Calculated properties

DFT (r2SCAN) gives ordered Cs0.5RbK0.5AuBi [Pm, No. 6] a CBM effective mass of 0.27 m0.
hybrid DFT (HSE06) predicts that B2 Ir2 Rh1 Sc1 [Cmmm, No. 65] (remark: without LO-TO splitting) has a maximum zone-center phonon frequency (no LO-TO splitting) of 688 1/cm.
DFT (r2SCAN) predicts that Al2 Hf1 Si1 [Cmcm, No. 63] has an electron-phonon resistivity at 300 K of 18.5 μΩ cm.
PBEsol+DMFT predicts that Ru2 W1 Zn1 [Fm-3m, No. 225] (P = 7.5 GPa) has a largest long-lived d-shell local moment in the paramagnetic state of 0.019 μ_B, a largest instantaneous d-electron local moment of 1.455 μ_B and a quasiparticle mass renormalization of 1.063.
hybrid DFT (HSE06) gives RbScTe2 [P63/mmc] (+1.6% biaxial strain in the (0001) plane, other dimensions held) a computed band gap of 1.80 eV.
DFT (PBEsol) predicts that cinnabar-type HgTe (remark: doubtful) has a mean clamped-ion dielectric constant of 19.98, an average lattice thermal conductivity at 300 K of 0.387 W/m-K, a lattice thermal conductivity κ⊥ (normal to c) at 300 K of 0.350 W/m-K, a lattice thermal conductivity κL along c at 300 K of 0.462 W/m-K, an average lattice thermal conductivity of the isotopically pure crystal at 300 K of 0.388 W/m-K and a zero-frequency electronic refractive index (directional average) of 4.470. In the lab, HgTe (F-43m) shows an electronic permittivity of 15.2 (300 K), a thermal conductivity of 2 W/(m K) (298 K, undoped), a thermal conductivity of 2.1 W/(m K) (293 K) and a refractive index of 3.7.
WC predicts that S1 Se2 Te3 Zn6 [P3m1, No. 156] has a CBM effective mass of 0.10 m0.
WC gives Nb2 Si2 Ti1 [P4/mbm, No. 127] a DOS within ~0.4 eV of EF of 0.397 states/eV per atom.
PET-MAD-S 1.6 (machine-learned potential) predicts that F1 Te1 Y1 [Cmcm, No. 63] has an atomic volume of 25.1 Å³ per atom.
ωB97X predicts that 2H-Si0.5Ge0.5 (P = 3 GPa) has a computed direct gap Eg,dir of 5.577 eV.
vdW-DF predicts that Ga1 In1 Mg1 Se2 Te2 [C2, No. 5] has an atomic volume of 33.5 Å³ per atom.
EAM (force field) predicts that PtCuAl2 [Fm-3m] has a stiffness matrix element C11 of 58.59 GPa, a stiffness matrix element C12 of 113.0 GPa and a stiffness matrix element C44 of 39.79 GPa.
DFT (PBEsol) gives Bi2 Ce1 Li3 [P-3m1, No. 164] (-0.75% (10-10) biaxial strain) (remark: without LO-TO splitting) a maximum zone-center phonon frequency (no LO-TO splitting) of 373 1/cm.
rVV10 predicts that Ge1 Se6 Sn2 [R-3, No. 148] has a frequency of the lowest Γ-point optical mode (negative values denote imaginary frequencies) of 51.93 1/cm.
vdW-DF2 predicts that NiAs-type BaO (+2% (10-10) biaxial strain) has an E_strain of 6.337 meV per atom and a mean in-plane stress σ∥ (positive = tensile) of 2.354 GPa.
hybrid DFT (HSE06) predicts that HfV2Al3In [Fmm2] has a polycrystalline longitudinal sound velocity of 5.944 km/s, a speed of sound (shear waves, polycrystal) of 3.438 km/s and a Debye temperature from elastic constants of 447.8 K.
DFT (PBEsol) predicts that Ag1 Ba1 Sn1 [P4/nmm, No. 129] has a frequency of the lowest Γ-point optical mode (negative values denote imaginary frequencies) of 37.01 1/cm, a phonon resistivity ρph perpendicular to c at T = 300 K of 46.05 μΩ cm, a phonon resistivity ρph parallel to c at T = 300 K of 601.9 μΩ cm, an electron-phonon coupling strength λ of 0.576 and an electron mean free path at 300 K of 3.745 nm.
DFT (PBEsol) predicts that beta-TiCu3 (uniaxial [100] strain of -1.5%, laterally clamped) has a DOS within ~0.2 eV of EF of 0.640 states/eV per atom, an E_strain of 2.623 meV per atom and a σ_uniaxial (tensile > 0) of -4.703 GPa.
TM gives Pt2 Ta1 [I4/mmm, No. 139] an atomic volume of 16.0 Å³ per atom. As measured, Pt2 Ta1 (Cmcm) has a volume of 15.90 Å³/atom (diffraction).
hybrid DFT (HSE06) gives ordered In0.6Ga0.4P0.6As0.4 [Imm2, No. 44] (+1% (001) biaxial strain) a maximum distance from In to its first-shell neighbors of 2.617 Å and an out-of-plane strain normal to (001) of -0.977 %.
DFT (LDA) gives Co2 Cu2 Ni1 Pt1 [P4/mmm, No. 123] a magnetic moment of 0.65 μB/atom.
DFT (LDA) predicts that Ag4OBrI [I4mm] (on the lattice of Na4OBrI) has a computed band gap of 0.00 eV.
SCAN+rVV10 predicts that La3YO [Pm-3m] (at 0.5 GPa) has an atomic volume of 27.3 Å³ per atom.
rSCAN predicts that ordered AuIn0.5Ga0.5Te2 [I-42m, No. 121] (with the lattice vectors of Ag2InGaTe4) has a computed band gap of 0.00 eV.
DFT (PBEsol) gives Li1 Rh1 Sb1 Y1 [F-43m, No. 216] a CBM effective mass of 0.40 m0.
r²SCAN+D3(BJ) predicts that Ag2 Cl6 Zr1 [R-3, No. 148] (-1% (0001) biaxial strain) has an atomic volume of 24.1 Å³ per atom.
PET-OMAD-S (machine-learned potential) gives Cs2KInBr4 [P2/m] a Hill shear modulus of 6.48 GPa, an E_Hill of 17.15 GPa, a ν (Hill average) of 0.322, a polycrystalline longitudinal sound velocity of 2.543 km/s, a speed of sound (shear waves, polycrystal) of 1.302 km/s and a Debye temperature from elastic constants of 126.8 K.
HSE06+BSE gives M'-YTaO4 [P2/c, No. 13] (-1.5% (010) biaxial strain) a binding energy of the lowest zero-momentum exciton of 1.093 eV, an optical gap (lowest bright exciton) of 5.490 eV and a refractive index at 589 nm including excitonic effects of 2.187.
DFT (r2SCAN) predicts that AuAg2In [P4/mmm] has an atomic volume of 18.4 Å³ per atom.
rVV10 gives Bi6 S2 Se2 Te5 [C2/m, No. 12] an atomic volume of 33.2 Å³ per atom.
DFT (PBEsol) predicts that K1 Mg4 Sb3 [R-3m, No. 166] has a Debye temperature from elastic constants of 248.0 K.
DFT (PBEsol) gives F3 O4 Sb1 Sn3 [R3, No. 146] a bulk modulus K of 17 GPa.